Computed values

crystal & space group & system & functional & remark & result & experiment \\
\hline
TiVO$_4$ & Pmn2$_1$, orthorhombic & (010) facet, slab thickness = 7.4 Å & r²SCAN & doubtful: it includes the strain energy of another functional's geometry & surface formation energy 0.71 J/m² & - \\
GeC$_4$Si$_3$ & P3m1, trigonal & - & rev-vdW-DF2 & - & formation energy from the elements 0.06 eV per atom & - \\
CaBi2 & Cmcm & - & PET-MAD-S 1.6 (machine-learned potential) & - & volume per atom 31.3 A^3/atom & volume = 30.82 Å³/atom (diffraction) \\
Ni$_2$GeSi & P2$_1$/m, monoclinic & - & GGA-PBE & - & volume per atom 13.0 A^3/atom & - \\
SnSi$_3$ & Fmm2, orthorhombic & - & PET-MAD-S 1.6 (machine-learned potential) & - & formation energy from the elements 0.22 eV per atom & - \\
HfTa$_4$NbN$_6$ & Cm, monoclinic & - & r²SCAN & doubtful: it includes the strain energy of another functional's geometry & formation energy from the elements -1.21 eV per atom & - \\
Al3AsP2O12 & C2 & - & GGA-PBE & - & alloy formation enthalpy from the P3121 parent compounds AlAsO$_4$ and AlPO$_4$ 0.930 meV/atom & - \\
MoP$_2$ & C2/m, monoclinic & - & MACE-MPA-0 (machine-learned potential) & - & lowest zone-center optical phonon frequency (negative if imaginary) 143.2 cm^-1 & - \\
Mg$_{12}$Co$_5$Ni & C222, orthorhombic & - & GGA-PBEsol & - & magnetization M 0.24 μB/atom & - \\
GeSiO$_4$ & P2$_1$, monoclinic & - & GGA-PBEsol & - & formation energy from the elements -2.28 eV per atom & - \\
C40 HfSn$_2$ & - & - & GGA-PBE & - & a 5.533 Å; unit-cell parameter c 7.698 Å; crystal density 10.15 g/cm^3; average nearest-neighbor distance ⟨d$_{NN}$⟩ 3.020 Å; minimum nearest-neighbour distance 3.020 Å & a = 5.487, c = 7.625 Å \\
TiO$_2$ & Fd$\bar{3}$m, cubic & Ge on the Ti site (Ge$_{\mathrm{Ti}}$), 1/8 substitution & SCAN & - & substitution energy 4.54 eV & - \\
MoRuP & P31m, trigonal & neutral H in an interstitial position (H$_{\mathrm{i}}$), 27-atom cell, μ$_i$ = μ$_i$(pure element) & PET-OMat-S (machine-learned potential) & - & formation enthalpy 0.82 eV & - \\
MgO & Fm$\bar{3}$m, cubic & (001) facet, slab thickness = 12.7 Å & HSE06 & - & electron affinity χ 1.43 eV & MgO (Fm-3m): electron affinity = 1 eV \\
HfCoSi & Imm2, orthorhombic & neutral interstitial Co (Co$_{\mathrm{i}}$), -0.75% biaxial strain in the (110) plane of the ordered structure, 24-atom supercell, referenced to the pure elements & GGA-PBEsol & - & formation enthalpy -2.03 eV & - \\
K$_2$MnS$_2$ & Ibam, orthorhombic & - & GGA-PBEsol & - & maximum spin magnetic moment on a single atom 4.058 μB & ordered moment = 2.279 μB (orthorhombic K2MnS2 type, single crystal, for Mn, 4 K, single-crystal neutron diffraction) \\